NdBi (Fm-3m): theory against experiment

### Formation energy
| source | value | notes |
|---|---|---|
| DFT (r2SCAN) | -1.208 eV/atom | calculated |
| r2SCAN+rVV10 | -1.216 eV/atom | calculated |
| measured | -222.9 kJ/mol, or -1.155 eV per atom | formation enthalpy, give or take 0.022, at room temperature, by direct calorimetry |
| measured | -53.2 kcal/mol, or -1.15 eV/atom | formation enthalpy, NaCl type |

### Volume
| source | value | notes |
|---|---|---|
| r2SCAN+rVV10 | 33.86 Å³/atom | calculated |
| DFT (r2SCAN) | 34.42 Å³/atom | calculated |
| measured | 33.14 Å³/atom | diffraction |